PBEsol gives GeSi2N4 in R3m a unit cell dimension a of 5.596 angstrom, a cell parameter along the c axis of 13.78 angstrom, a ρ of 4.927 g/cm3 and an average nearest-neighbour interatomic distance of 1.852 angstrom.
PBE+U predicts that Co4Fe3NdO12 in P1 has a unit cell dimension a of 6.437 angstrom, a unit-cell parameter b of 6.497 angstrom and a cell parameter along the c axis of 6.544 angstrom.
PBE gives Pd2CoTi3Ge3 in Amm2 a unit cell dimension a of 3.732 angstrom, a unit-cell parameter b of 11.46 angstrom, a cell parameter along the c axis of 6.384 angstrom, a ρ of 7.703 g/cm3 and an average nearest-neighbour interatomic distance of 2.495 angstrom.
PBE gives HfMoN2 in Imm2 (-1% uniaxial strain along [100]) a unit cell dimension a of 2.967 angstrom, a unit-cell parameter b of 11.60 angstrom, a cell parameter along the c axis of 5.100 angstrom, a ρ of 11.45 g/cm3, an average nearest-neighbour interatomic distance of 2.207 angstrom and a shortest N nearest-neighbour distance of 2.192 angstrom.
LDA gives TaSiC2 in Pm (-1% biaxial strain in the (001) plane) a unit cell dimension a of 5.598 angstrom, a unit-cell parameter b of 3.151 angstrom, a cell parameter along the c axis of 13.26 angstrom, a ρ of 8.278 g/cm3, an average nearest-neighbour interatomic distance of 1.916 angstrom and a shortest Si nearest-neighbour distance of 1.844 angstrom.
PBEsol gives SiGe3O8 in C2 (+1% uniaxial strain along [100]) a unit cell dimension a of 7.137 angstrom, a unit-cell parameter b of 7.043 angstrom, a cell parameter along the c axis of 7.083 angstrom, a ρ of 3.488 g/cm3, an average nearest-neighbour interatomic distance of 1.700 angstrom and a shortest O nearest-neighbour distance of 1.629 angstrom.
PBEsol predicts that HfNbCN in P-6m2 has a unit cell dimension a of 3.715 angstrom, a cell parameter along the c axis of 4.427 angstrom, a ρ of 9.331 g/cm3 and an average nearest-neighbour interatomic distance of 2.145 angstrom.
PBEsol gives lithium bismuthate (LiBiO3) in R-3c (at 8 GPa) a unit cell dimension a of 5.304 angstrom, a cell parameter along the c axis of 13.85 angstrom, a ρ of 7.790 g/cm3, an average nearest-neighbour interatomic distance of 1.895 angstrom, a shortest Bi nearest-neighbour distance of 2.079 angstrom and a maximum distance from Bi to its first-shell neighbors of 2.079 angstrom.
PBEsol gives Fe2Mo2NbSc in Imm2 (+1% uniaxial strain along [010]) a unit cell dimension a of 5.037 angstrom, a unit-cell parameter b of 5.209 angstrom, a cell parameter along the c axis of 6.835 angstrom, a ρ of 8.175 g/cm3, an average nearest-neighbour interatomic distance of 2.609 angstrom and a shortest Nb nearest-neighbour distance of 2.863 angstrom.
Measurements on MgTi2P2O10 (P21/c) find a = 7.367, b = 7.385, c = 7.373 Å (powder X-ray diffraction, on the paper's own axes). PBEsol predicts that MgTi2P2O10 in P21/c has a unit cell dimension a of 7.358 angstrom, a unit-cell parameter b of 7.424 angstrom, a cell parameter along the c axis of 7.306 angstrom, a ρ of 3.265 g/cm3, an average nearest-neighbour interatomic distance of 1.627 angstrom and an angle between the a and c axes of the conventional cell of 119.3 °.
LDA gives InGaSb2 in P3m1 (+2% biaxial strain in the (0001) plane) a unit cell dimension a of 4.498 angstrom, a cell parameter along the c axis of 7.224 angstrom, a ρ of 5.616 g/cm3, an average nearest-neighbour interatomic distance of 2.694 angstrom, a shortest Sb nearest-neighbour distance of 2.642 angstrom and a maximum distance from Sb to its first-shell neighbors of 2.806 angstrom.
PBEsol gives a 2D sheet of Bi2Sb2Se3Te3 a unit cell dimension a of 4.163 angstrom, a unit-cell parameter b of 7.217 angstrom, an average nearest-neighbour interatomic distance of 2.911 angstrom and a z_max − z_min of the atomic positions of 7.303 angstrom.
Experimentally, LuPO4 (I41/amd) has a density of 6.53 g/cm³. PBEsol predicts that lutetium phosphate (LuPO4) in P6_222 has a unit cell dimension a of 6.763 angstrom, a cell parameter along the c axis of 6.191 angstrom, a ρ of 5.483 g/cm3, an average nearest-neighbour interatomic distance of 1.659 angstrom and a minimum nearest-neighbour distance for Lu of 2.251 angstrom.
PBEsol predicts that K2Sr3La2O7 in Immm (+2.4% uniaxial strain along [100]) has a unit cell dimension a of 3.849 angstrom, a unit-cell parameter b of 4.936 angstrom, a cell parameter along the c axis of 26.98 angstrom, a ρ of 4.736 g/cm3, an average nearest-neighbour interatomic distance of 2.408 angstrom and a shortest O nearest-neighbour distance of 2.305 angstrom.
Experiment gives Al2Sc (Fd-3m) a = 7.58 Å (Cu2Mg type) and a density of 3.017 g/cm³ (X-ray density). r2SCAN gives MgCu2-type Al2Sc a unit cell dimension a of 7.557 angstrom, a ρ of 3.045 g/cm3 and an average nearest-neighbour interatomic distance of 2.825 angstrom.
Experiment gives unstrained MoTe2 (2H, P63/mmc) a = 3.519, c = 13.964 Å (slightly Te-deficient, MoTe2-x with x 0.01 to 0.1). Experiment gives unstrained MoTe2 (hexagonal, P63/mmc) a density of 7.7 g/cm³ (298 K). rev-vdW-DF2 gives alpha-molybdenum ditelluride (+4.5% biaxial strain in the (0001) plane) a unit cell dimension a of 3.693 angstrom, a cell parameter along the c axis of 13.75 angstrom, a ρ of 7.183 g/cm3, an average nearest-neighbour interatomic distance of 2.765 angstrom, a shortest Mo nearest-neighbour distance of 2.765 angstrom and a maximum distance from Mo to its first-shell neighbors of 2.765 angstrom.
r²SCAN+D3(BJ) gives TaSSe in P6_3mc (at 1 GPa) a unit cell dimension a of 3.374 angstrom, a cell parameter along the c axis of 12.44 angstrom, a ρ of 7.905 g/cm3, an average nearest-neighbour interatomic distance of 2.504 angstrom and an average of the 6 shortest interatomic distances from the Ta site of 2.525 angstrom.
PBE gives Rb3K3Au2O2 in P-4m2 (-2.4% uniaxial strain along [110]) a unit cell dimension a of 5.444 angstrom, a cell parameter along the c axis of 10.96 angstrom, a ρ of 4.089 g/cm3, an average nearest-neighbour interatomic distance of 2.924 angstrom, a shortest K nearest-neighbour distance of 2.654 angstrom and a maximum distance from K to its first-shell neighbors of 2.722 angstrom.
PBEsol predicts that AuInO in Cmme has a unit cell dimension a of 6.204 angstrom, a unit-cell parameter b of 8.476 angstrom, a cell parameter along the c axis of 4.500 angstrom, a ρ of 9.200 g/cm3, an average nearest-neighbour interatomic distance of 2.119 angstrom and a shortest Au nearest-neighbour distance of 2.014 angstrom.
PBEsol gives Al2GaAs3 in Imm2 (-3.6% uniaxial strain along [100]) a unit cell dimension a of 3.881 angstrom, a unit-cell parameter b of 12.08 angstrom, a cell parameter along the c axis of 5.775 angstrom, a ρ of 4.275 g/cm3, an average nearest-neighbour interatomic distance of 2.437 angstrom and a shortest Ga nearest-neighbour distance of 2.441 angstrom.
PBEsol predicts that Ta3NbO10 in Pm (+3% biaxial strain in the (100) plane) has a unit cell dimension a of 3.763 angstrom, a unit-cell parameter b of 3.977 angstrom, a cell parameter along the c axis of 13.41 angstrom, a ρ of 6.585 g/cm3, an average nearest-neighbour interatomic distance of 1.953 angstrom and a shortest Nb nearest-neighbour distance of 1.907 angstrom.
LDA gives a sheet of Ti2S3Se (-1% uniaxial strain along a shortest lattice vector) a unit cell dimension a of 3.257 angstrom, a unit-cell parameter b of 5.718 angstrom, an average nearest-neighbour interatomic distance of 2.383 angstrom, a z_max − z_min of the atomic positions of 3.132 angstrom, a shortest Ti nearest-neighbour distance of 2.341 angstrom and a maximum distance from Ti to its first-shell neighbors of 2.575 angstrom.
PBEsol gives Al2CuCo in P4/mmm a unit cell dimension a of 2.854 angstrom, a cell parameter along the c axis of 5.928 angstrom, a ρ of 6.066 g/cm3 and an average nearest-neighbour interatomic distance of 2.478 angstrom.
When unstrained RhHfGe (P-62m) is measured, a = 6.591, c = 3.882 Å (X-ray powder diffraction). r2SCAN predicts that RhHfGe in P-62m (-1% biaxial strain in the (0001) plane) has a unit cell dimension a of 6.503 angstrom, a cell parameter along the c axis of 3.957 angstrom, a ρ of 12.17 g/cm3, an average nearest-neighbour interatomic distance of 2.591 angstrom, a shortest Rh nearest-neighbour distance of 2.494 angstrom and a maximum distance from Rh to its first-shell neighbors of 3.125 angstrom.
PBE+D3(BJ) gives TaNb2Se6 in C2/m (+1.5% biaxial strain in the (001) plane) a unit cell dimension a of 18.16 angstrom, a unit-cell parameter b of 3.481 angstrom, a cell parameter along the c axis of 6.068 angstrom, a ρ of 7.276 g/cm3, an average nearest-neighbour interatomic distance of 2.580 angstrom and a shortest Nb nearest-neighbour distance of 2.565 angstrom.
In experiments on PbTiO3 (Pm-3m), a = 3.96 Å (cubic perovskite). In experiments on PbTiO3 (tetragonal, P4mm), the density is 7.999 g/cm³ (single crystal). r2SCAN gives cubic perovskite lead titanate a unit cell dimension a of 3.940 angstrom, a ρ of 8.231 g/cm3 and an average nearest-neighbour interatomic distance of 2.133 angstrom.
In the lab, unstrained InSb (F-43m) shows a density of 5.77 g/cm³ (300 K). PBE predicts that indium antimonide (InSb) in Pmmn (-1% uniaxial strain along [010]) has a unit cell dimension a of 5.602 angstrom, a unit-cell parameter b of 6.085 angstrom, a cell parameter along the c axis of 3.299 angstrom, a ρ of 6.987 g/cm3, an average nearest-neighbour interatomic distance of 3.043 angstrom and a shortest Sb nearest-neighbour distance of 3.043 angstrom.
PBEsol gives MoWO6 in P4/mmm (at 8 GPa) a unit cell dimension a of 3.760 angstrom, a cell parameter along the c axis of 7.518 angstrom, a ρ of 5.872 g/cm3, an average nearest-neighbour interatomic distance of 1.877 angstrom, a shortest O nearest-neighbour distance of 1.873 angstrom and a maximum distance from O to its first-shell neighbors of 1.886 angstrom.
PBE gives Ga3B2P3Sb2 in R3m (at 8 GPa) a unit cell dimension a of 3.687 angstrom, a cell parameter along the c axis of 46.68 angstrom, a ρ of 5.142 g/cm3, an average nearest-neighbour interatomic distance of 2.210 angstrom, a shortest Sb nearest-neighbour distance of 2.249 angstrom and a maximum distance from Sb to its first-shell neighbors of 2.571 angstrom.
PBE gives GeSiS4 in I-4 (+3% uniaxial strain along [001]) a unit cell dimension a of 5.630 angstrom, a cell parameter along the c axis of 9.171 angstrom, a ρ of 2.616 g/cm3, an average nearest-neighbour interatomic distance of 2.172 angstrom, a shortest Si nearest-neighbour distance of 2.153 angstrom and a maximum distance from Si to its first-shell neighbors of 2.153 angstrom.
PBE gives SrBaO2 in R-3m (-1.5% biaxial strain in the (0001) plane) a unit cell dimension a of 3.764 angstrom, a cell parameter along the c axis of 18.99 angstrom, a ρ of 5.493 g/cm3, an average nearest-neighbour interatomic distance of 2.659 angstrom, a shortest Ba nearest-neighbour distance of 2.750 angstrom and a maximum distance from Ba to its first-shell neighbors of 2.750 angstrom.
PBE predicts that GaAl2BBi4 in P3m1 has a unit cell dimension a of 4.377 angstrom, a cell parameter along the c axis of 14.57 angstrom, a ρ of 6.668 g/cm3 and an average nearest-neighbour interatomic distance of 2.641 angstrom.